With GFN1-xTB (tight binding), we obtain for InB7P5As3 (Cm) (remark: without LO-TO splitting) a maximum zone-center phonon frequency (no LO-TO splitting) of 746 cm-1.

Calculations on In2SbAs (P4mm) with PBE+D3(BJ) (remark: without LO-TO splitting) yield a maximum zone-center phonon frequency (no LO-TO splitting) of 160 cm-1.

Calculations on Ba2PSbO6 (Fm-3m) with PBE+D3 (remark: without LO-TO splitting) yield a maximum zone-center phonon frequency (no LO-TO splitting) of 656 cm-1.

When unstrained Te (crystalline tellurium (helical chains), P3121) is measured, the highest zone-centre phonon is 144 cm⁻¹ (Raman spectroscopy). With PBE+D3(BJ), we obtain for t-Te (+2% biaxial strain in the (0001) plane) (remark: without LO-TO splitting) a maximum zone-center phonon frequency (no LO-TO splitting) of 128 cm-1.

Calculations on InGaPSb (Pmm2) with PBEsol+D3(BJ) (remark: without LO-TO splitting) yield a maximum zone-center phonon frequency (no LO-TO splitting) of 316 cm-1.

With MACE-MPA-0 (machine-learned potential), we obtain for Pb3Se2Te (P-3m1) (-1.5% biaxial strain in the (0001) plane) (remark: without LO-TO splitting) a maximum zone-center phonon frequency (no LO-TO splitting) of 170 cm-1.

Calculations on CuAlTe2 (P3m1) (+1% biaxial strain in the (0001) plane) with DFT-LDA (remark: without LO-TO splitting) yield a maximum zone-center phonon frequency (no LO-TO splitting) of 344 cm-1.

With DFT (PBE), we obtain for cubic ZrN (-1.6% uniaxial strain along [001]) (remark: without LO-TO splitting) a maximum zone-center phonon frequency (no LO-TO splitting) of 519 cm-1.